Ge5C3 in R3m, No. 160, at a pressure of 2 GPa by DFT (PBEsol) => unit cell dimension a 2.821 Å, lattice parameter c 47.48 Å, theoretical density 6.078 g/cc, avg. NN distance r_NN 1.975 Å, avg. 1NN shell distance (Ge site) 2.046 Å
TlGaSSe, freestanding sheet by BLYP => calculated E_g 0.65 eV
LaFeS3 in Pm-3m, No. 221 by DFT (PBE) => electronic density of states near the Fermi level (within about 0.2 eV) 0.733 states/eV per atom, spin polarization near the Fermi level -68.96 %, largest local spin magnetic moment μ_spin 2.339 μB
ZrGeSi4N8 in I-4, No. 82 by GFN1-xTB (tight binding) => bulk modulus B_0 178 GPa
Pb5Zn3S7Se in P3m1, No. 156 by PET-OMat-S (machine-learned potential) => enthalpy of formation -0.50 eV/atom
TiNbSi2 in Cmmm, +2.4% biaxial strain in the (001) plane, other dimensions held by DFT (PBEsol) (remark: without LO-TO splitting) => ω_max(Γ) 357 cm⁻¹
CuSn4 in Ccce, -1% biaxial strain in the (001) plane by RPBE => volume 25.6 A^3/atom
LiIn2 in P-3m1 by WC => calculated E_g 0.00 eV
Mn2ZnAl in P4/mmm, No. 123, +1.6% strain along [001], no Poisson relaxation by DFT (PBE) => electronic density of states near the Fermi level (within about 0.2 eV) 0.692 states/eV per atom, Fermi-surface average of v_F 3.725 10⁵ m/s, spin polarization near the Fermi level -46.92 %, largest local spin magnetic moment μ_spin 2.580 μB
PbSiGe2 in R3m, No. 160, lattice parameters set to SnSiGe2 values by DFT (PBEsol) => avg. NN distance r_NN 2.447 Å, avg. NN distance at the Pb site (4 neighbors) 2.623 Å
Fe2CoNiB2 in Fmm2, No. 42, +0.75% isotropic strain within the (001) plane by DFT-LDA (remark: doubtful) => total magnetic moment per atom 0.62 μ_B/atom
K2ReCl3Br3 in R3m, No. 160, [0001]–[1-100] shear strain: +1.5% by DFT (PBE) => largest local spin magnetic moment μ_spin 2.203 μB, strain-induced change in total energy 0.128 meV per atom, shear stress τ 0.085 GPa
WAl12 in Im-3 by DFT (PBEsol) => unit cell dimension a 7.540 Å, theoretical density 3.933 g/cc, avg. NN distance r_NN 2.717 Å; vs measured: a = 7.58 Å (powder diffraction), density 3.869 g/cm³ (X-ray)
Sn4C3Ge in Amm2, No. 38 by rev-vdW-DF2 => minimum optical phonon frequency ω_min at the Γ point (imaginary modes negative) 49.39 cm⁻¹
Ga5BiAl2O12 in R3, No. 146 by vdW-DF => effective mass of electrons 0.47 m0
Ba2ZrPbO6 in Fm-3m, No. 225, biaxially strained by +2% in the (111) plane, cell otherwise fixed by DFT (PBEsol) => avg. NN distance r_NN 2.285 Å, min. Ba–1NN distance 3.001 Å, largest Ba–ligand distance in the first coordination shell 3.047 Å
wurtzite AlP in P63mc by PBE+D3 => volume 20.5 A^3/atom
ZrFeH2 in Cmcm by DFT (PBEsol) => total magnetic moment per atom 0.00 μ_B/atom
Al2CS in P3m1, -2.4% biaxial strain in the (11-20) plane by DFT (PBE) (remark: doubtful) => direction-averaged hole mass m_h (harmonic mean) 0.539 m0
Ti3V2Si3 in P6_3/mcm, No. 193, +3% isotropic strain within the (10-10) plane by PW91 => electronic density of states near the Fermi level (within about 0.4 eV) 0.716 states/eV per atom
BaCaTi2O6 in P4/mmm, No. 123, lattice parameters set to BaSrTi2O6 values by DFT (PBEsol) (remark: without LO-TO splitting) => ω_max(Γ) 745 cm⁻¹
TaTiS2Se2 in C2/m, No. 12 by PBE+D3(BJ) => volume 19.7 A^3/atom
ReSSe in R3m by optB88-vdW => enthalpy of formation -0.27 eV/atom
rutile HfO2, +3% strain along [110], no Poisson relaxation by DFT (PBEsol) => strain-induced change in total energy 14.60 meV per atom, stress along the uniaxial loading direction (positive for tension) 12.03 GPa